Relaxed structures from a DFT study of interstitial Pt in Si3N4 (P31c)

They can include metastable forms and reference structures, such as a clean host or a free molecule. Learned potentials proposed many of the starting structures, and made any amorphous part.

A periodic cell (N48PtSi36, charge -2), relaxed in r2SCAN with forces of up to 0.24 eV/Å left:
85
Lattice="3.8763 -6.7139 5.6197 -7.7525 0 5.6197 -3.8763 -6.7139 -5.6197" pbc="T T T"
N -3.937 -6.699 -3.994
N -2.813 -8.785 -2.64
N -6.377 -6.655 -2.612
N -2.662 -4.601 -2.596
N -5.054 -9.307 -1.294
N -8.799 -6.438 -1.291
N -5.606 -4.388 -1.279
N -1.155 -2.662 -1.28
N -1.69 -11.128 -1.23
Si -3.596 -8.387 -1.163
N -3.912 -6.686 -1.16
N -1.04 -6.405 -1.229
Si -5.546 -6.116 -1.184
Si -2.57 -5.588 -1.173
Si -1.364 -9.997 0.048
Si -6.167 -9.587 -0.001
Si -8 -7.263 0
Si -0.224 -7.254 0.048
Si -5.223 -3.28 -0.01
Si -2.306 -2.885 -0.011
N -2.609 -8.788 0.195
N -6.353 -6.721 0.207
N -2.673 -4.562 0.203
N -5.33 -8.987 1.404
N -8.938 -6.839 1.407
N -5.022 -4.088 1.525
N -1.703 -2.307 1.522
Si 0.275 -11.726 1.642
N -1.233 -10.854 1.558
Si -10.363 -7.803 1.594
Si -2.542 -7.81 1.642
Si -5.454 -7.272 1.594
N -1.034 -6.938 1.557
N -3.834 -6.675 1.625
Si -3.536 -4.986 1.64
Si -1.672 -0.571 1.641
N -3.978 -11.132 2.537
N -7.757 -4.592 2.535
N 0.098 -4.424 2.535
Si -4.16 -12.821 2.799
Si -2.388 -10.537 2.812
Si -5.443 -10.051 2.821
Si -7.96 -6.399 2.821
Si -0.18 -6.098 2.811
Si -6.203 -3.904 2.799
Si 1.766 -3.696 2.82
Si -9.069 -3.515 2.812
Si -1.274 -3.422 2.797
Pt -7.755 -8.957 2.926
N -6.493 -11.478 2.977
N -2.654 -8.829 3.024
N 1.433 -6.721 3.024
N -6.202 -6.603 2.978
N -2.576 -4.585 3.007
N -6.558 -2.195 3.009
N -0.999 -6.385 4.341
N -5.533 -4.402 4.327
N -5.029 -9.329 4.392
Si -3.557 -8.415 4.447
Si 2.242 -6.146 4.447
Si -2.526 -5.573 4.435
Si -7.441 -1.746 4.436
Si -6.449 -12.35 4.456
N -3.835 -6.703 4.461
Si -5.467 -6.126 4.456
N -0.002 -8.954 5.286
N -3.878 -2.24 5.301
N -7.756 -8.954 5.608
Si -0.23 -7.269 5.61
Si -5.22 -3.299 5.62
Si -6.173 -9.612 5.667
N -6.597 -11.295 5.815
N -2.616 -8.839 5.824
N -6.307 -6.78 5.815
N 1.405 -6.747 5.824
N -2.647 -4.571 5.825
N -6.512 -2.143 5.827
N -5.12 -4.326 7.024
N -1.032 -7.037 7.143
N -5.494 -9.07 7.177
N -3.866 -6.776 7.245
Si -3.572 -5.076 7.213
Si -2.552 -7.878 7.261
Si -5.494 -7.329 7.261
N -3.888 -6.761 10.08
